First-principles data

formula, symmetry, method, remark, result, experiment
AgZnGaTe3, "Cm, monoclinic", hybrid DFT (HSE06), -, lattice thermal conductivity along a at 300 K by the Boltzmann equation in HSE06 3.02 W/(m K); lattice thermal conductivity along b at 300 K by the Boltzmann equation in HSE06 3.65 W/(m K); lattice thermal conductivity along c at 300 K by the Boltzmann equation in HSE06 2.84 W/(m K); free path beyond which half of the heat is carried at 300 K by the Boltzmann equation in HSE06 117.2 nm; mean lattice thermal conductivity with one isotope of each element at 300 K by the Boltzmann equation in HSE06 3.23 W/(m K); share of the heat-carrying phonons' scattering that is by four-phonon collisions at 300 K by the Boltzmann equation in HSE06 20.6 %, -
wolframite-type indium niobate, -, hybrid DFT (HSE06), -, lattice thermal conductivity along a at 300 K by the Boltzmann equation in HSE06 9.52 W/(m K); lattice thermal conductivity along b at 300 K by the Boltzmann equation in HSE06 6.38 W/(m K); lattice thermal conductivity along c at 300 K by the Boltzmann equation in HSE06 11.63 W/(m K); free path beyond which half of the heat is carried at 300 K by the Boltzmann equation in HSE06 35.2 nm; mean lattice thermal conductivity with one isotope of each element at 300 K by the Boltzmann equation in HSE06 9.19 W/(m K); share of the heat-carrying phonons' scattering that is by four-phonon collisions at 300 K by the Boltzmann equation in HSE06 4.3 %, -
Mg4TiN4, P-1, hybrid DFT (HSE06), -, lattice thermal conductivity along a at 300 K by the Boltzmann equation in HSE06 12.52 W/(m K); lattice thermal conductivity along b at 300 K by the Boltzmann equation in HSE06 12.85 W/(m K); lattice thermal conductivity along c at 300 K by the Boltzmann equation in HSE06 12.41 W/(m K); free path beyond which half of the heat is carried at 300 K by the Boltzmann equation in HSE06 48.0 nm; mean lattice thermal conductivity with one isotope of each element at 300 K by the Boltzmann equation in HSE06 13.16 W/(m K); share of the heat-carrying phonons' scattering that is by four-phonon collisions at 300 K by the Boltzmann equation in HSE06 3.9 %, -
defect chalcopyrite zinc indium telluride, -, hybrid DFT (HSE06), -, lattice thermal conductivity along a at 300 K by the Boltzmann equation in HSE06 3.48 W/(m K); lattice thermal conductivity along b at 300 K by the Boltzmann equation in HSE06 3.48 W/(m K); lattice thermal conductivity along c at 300 K by the Boltzmann equation in HSE06 3.89 W/(m K); free path beyond which half of the heat is carried at 300 K by the Boltzmann equation in HSE06 82.5 nm; mean lattice thermal conductivity with one isotope of each element at 300 K by the Boltzmann equation in HSE06 3.66 W/(m K); share of the heat-carrying phonons' scattering that is by four-phonon collisions at 300 K by the Boltzmann equation in HSE06 10.5 %, thermal conductivity 2.1 W/(m K) (300 K)
ZrCuSiAs-type LaZnAsO, P4/nmm, hybrid DFT (HSE06), -, lattice thermal conductivity along a at 300 K by the Boltzmann equation in HSE06 7.82 W/(m K); lattice thermal conductivity along b at 300 K by the Boltzmann equation in HSE06 7.82 W/(m K); lattice thermal conductivity along c at 300 K by the Boltzmann equation in HSE06 3.03 W/(m K); free path beyond which half of the heat is carried at 300 K by the Boltzmann equation in HSE06 20.5 nm; mean lattice thermal conductivity with one isotope of each element at 300 K by the Boltzmann equation in HSE06 6.27 W/(m K); share of the heat-carrying phonons' scattering that is by four-phonon collisions at 300 K by the Boltzmann equation in HSE06 6.9 %, -
Rb2Sc4O7, "P-31m, trigonal", hybrid DFT (HSE06), -, lattice thermal conductivity along a at 300 K by the Boltzmann equation in HSE06 3.12 W/(m K); lattice thermal conductivity along b at 300 K by the Boltzmann equation in HSE06 3.12 W/(m K); lattice thermal conductivity along c at 300 K by the Boltzmann equation in HSE06 2.99 W/(m K); free path beyond which half of the heat is carried at 300 K by the Boltzmann equation in HSE06 3.8 nm; mean lattice thermal conductivity with one isotope of each element at 300 K by the Boltzmann equation in HSE06 3.08 W/(m K); share of the heat-carrying phonons' scattering that is by four-phonon collisions at 300 K by the Boltzmann equation in HSE06 10.5 %, -
LiSrBi, Pnma, hybrid DFT (HSE06), -, lattice thermal conductivity along a at 300 K by the Boltzmann equation in HSE06 2.44 W/(m K); lattice thermal conductivity along b at 300 K by the Boltzmann equation in HSE06 2.88 W/(m K); lattice thermal conductivity along c at 300 K by the Boltzmann equation in HSE06 1.77 W/(m K); free path beyond which half of the heat is carried at 300 K by the Boltzmann equation in HSE06 23.2 nm; mean lattice thermal conductivity with one isotope of each element at 300 K by the Boltzmann equation in HSE06 2.37 W/(m K); share of the heat-carrying phonons' scattering that is by four-phonon collisions at 300 K by the Boltzmann equation in HSE06 18.0 %, -
CaLa2CoO6, R-3, hybrid DFT (HSE06), without scattering by spins, lattice thermal conductivity along a at 300 K by the Boltzmann equation in HSE06 2.25 W/(m K); lattice thermal conductivity along b at 300 K by the Boltzmann equation in HSE06 2.19 W/(m K); lattice thermal conductivity along c at 300 K by the Boltzmann equation in HSE06 2.22 W/(m K); mean lattice thermal conductivity with one isotope of each element at 300 K by the Boltzmann equation in HSE06 2.27 W/(m K); lattice thermal conductivity in its best direction at 300 K by the Boltzmann equation in HSE06 2.38 W/(m K), -
wurtzite BP, P63mc, hybrid DFT (HSE06), -, lattice thermal conductivity along a at 300 K by the Boltzmann equation in HSE06 504.44 W/(m K); lattice thermal conductivity along b at 300 K by the Boltzmann equation in HSE06 504.44 W/(m K); lattice thermal conductivity along c at 300 K by the Boltzmann equation in HSE06 408.07 W/(m K); free path beyond which half of the heat is carried at 300 K by the Boltzmann equation in HSE06 721.9 nm; mean lattice thermal conductivity with one isotope of each element at 300 K by the Boltzmann equation in HSE06 519.77 W/(m K); share of the heat-carrying phonons' scattering that is by four-phonon collisions at 300 K by the Boltzmann equation in HSE06 2.0 %, "BP (F-43m): thermal conductivity 490 W/(m K); BP (zincblende, F-43m): thermal conductivity 4.6 W/(cm K)"
SrCa2O3, P-3m1, hybrid DFT (HSE06), -, lattice thermal conductivity along a at 300 K by the Boltzmann equation in HSE06 9.14 W/(m K); lattice thermal conductivity along b at 300 K by the Boltzmann equation in HSE06 9.14 W/(m K); lattice thermal conductivity along c at 300 K by the Boltzmann equation in HSE06 7.78 W/(m K); free path beyond which half of the heat is carried at 300 K by the Boltzmann equation in HSE06 29.0 nm; mean lattice thermal conductivity with one isotope of each element at 300 K by the Boltzmann equation in HSE06 8.76 W/(m K); share of the heat-carrying phonons' scattering that is by four-phonon collisions at 300 K by the Boltzmann equation in HSE06 6.9 %, -
Cu2CdSiTe2S2, "C2, monoclinic", hybrid DFT (HSE06), -, lattice thermal conductivity along a at 300 K by the Boltzmann equation in HSE06 3.22 W/(m K); lattice thermal conductivity along b at 300 K by the Boltzmann equation in HSE06 3.62 W/(m K); lattice thermal conductivity along c at 300 K by the Boltzmann equation in HSE06 3.65 W/(m K); free path beyond which half of the heat is carried at 300 K by the Boltzmann equation in HSE06 127.6 nm; mean lattice thermal conductivity with one isotope of each element at 300 K by the Boltzmann equation in HSE06 3.51 W/(m K); share of the heat-carrying phonons' scattering that is by four-phonon collisions at 300 K by the Boltzmann equation in HSE06 13.5 %, -
chalcopyrite BeSnAs2, I-42d, hybrid DFT (HSE06), -, lattice thermal conductivity along a at 300 K by the Boltzmann equation in HSE06 28.23 W/(m K); lattice thermal conductivity along b at 300 K by the Boltzmann equation in HSE06 28.23 W/(m K); lattice thermal conductivity along c at 300 K by the Boltzmann equation in HSE06 24.99 W/(m K); free path beyond which half of the heat is carried at 300 K by the Boltzmann equation in HSE06 253.1 nm; mean lattice thermal conductivity with one isotope of each element at 300 K by the Boltzmann equation in HSE06 29.11 W/(m K); share of the heat-carrying phonons' scattering that is by four-phonon collisions at 300 K by the Boltzmann equation in HSE06 7.2 %, -
lithium dititanate, "Ccc2, orthorhombic", hybrid DFT (HSE06), -, lattice thermal conductivity along a at 300 K by the Boltzmann equation in HSE06 5.87 W/(m K); lattice thermal conductivity along b at 300 K by the Boltzmann equation in HSE06 4.59 W/(m K); lattice thermal conductivity along c at 300 K by the Boltzmann equation in HSE06 6.45 W/(m K); free path beyond which half of the heat is carried at 300 K by the Boltzmann equation in HSE06 37.6 nm; mean lattice thermal conductivity with one isotope of each element at 300 K by the Boltzmann equation in HSE06 5.66 W/(m K); share of the heat-carrying phonons' scattering that is by four-phonon collisions at 300 K by the Boltzmann equation in HSE06 17.0 %, -
SnVO4, "Cmmm, orthorhombic", hybrid DFT (HSE06), without scattering by spins, lattice thermal conductivity along a at 300 K by the Boltzmann equation in HSE06 18.37 W/(m K); lattice thermal conductivity along b at 300 K by the Boltzmann equation in HSE06 12.94 W/(m K); lattice thermal conductivity along c at 300 K by the Boltzmann equation in HSE06 24.07 W/(m K); mean lattice thermal conductivity with one isotope of each element at 300 K by the Boltzmann equation in HSE06 18.74 W/(m K); lattice thermal conductivity in its best direction at 300 K by the Boltzmann equation in HSE06 24.07 W/(m K), -
BaCu2GeS4, "P3_121, trigonal", hybrid DFT (HSE06), -, lattice thermal conductivity along a at 300 K by the Boltzmann equation in HSE06 1.59 W/(m K); lattice thermal conductivity along b at 300 K by the Boltzmann equation in HSE06 1.59 W/(m K); lattice thermal conductivity along c at 300 K by the Boltzmann equation in HSE06 1.46 W/(m K); free path beyond which half of the heat is carried at 300 K by the Boltzmann equation in HSE06 50.0 nm; mean lattice thermal conductivity with one isotope of each element at 300 K by the Boltzmann equation in HSE06 1.55 W/(m K); share of the heat-carrying phonons' scattering that is by four-phonon collisions at 300 K by the Boltzmann equation in HSE06 8.9 %, -
CuCd2(PO4)2, "P-1, triclinic", hybrid DFT (HSE06), without scattering by spins, lattice thermal conductivity along a at 300 K by the Boltzmann equation in HSE06 4.45 W/(m K); lattice thermal conductivity along b at 300 K by the Boltzmann equation in HSE06 4.33 W/(m K); lattice thermal conductivity along c at 300 K by the Boltzmann equation in HSE06 3.74 W/(m K); mean lattice thermal conductivity with one isotope of each element at 300 K by the Boltzmann equation in HSE06 4.11 W/(m K); lattice thermal conductivity in its best direction at 300 K by the Boltzmann equation in HSE06 4.68 W/(m K), -
inverse spinel Cd2SnO4, Imma, hybrid DFT (HSE06), -, lattice thermal conductivity along a at 300 K by the Boltzmann equation in HSE06 8.07 W/(m K); lattice thermal conductivity along b at 300 K by the Boltzmann equation in HSE06 10.68 W/(m K); lattice thermal conductivity along c at 300 K by the Boltzmann equation in HSE06 8.85 W/(m K); free path beyond which half of the heat is carried at 300 K by the Boltzmann equation in HSE06 90.9 nm; mean lattice thermal conductivity with one isotope of each element at 300 K by the Boltzmann equation in HSE06 9.34 W/(m K); share of the heat-carrying phonons' scattering that is by four-phonon collisions at 300 K by the Boltzmann equation in HSE06 6.0 %, -
strontium scandate, "Cmcm, orthorhombic", hybrid DFT (HSE06), -, lattice thermal conductivity along a at 300 K by the Boltzmann equation in HSE06 10.72 W/(m K); lattice thermal conductivity along b at 300 K by the Boltzmann equation in HSE06 6.65 W/(m K); lattice thermal conductivity along c at 300 K by the Boltzmann equation in HSE06 7.50 W/(m K); free path beyond which half of the heat is carried at 300 K by the Boltzmann equation in HSE06 29.0 nm; mean lattice thermal conductivity with one isotope of each element at 300 K by the Boltzmann equation in HSE06 8.31 W/(m K); share of the heat-carrying phonons' scattering that is by four-phonon collisions at 300 K by the Boltzmann equation in HSE06 6.6 %, -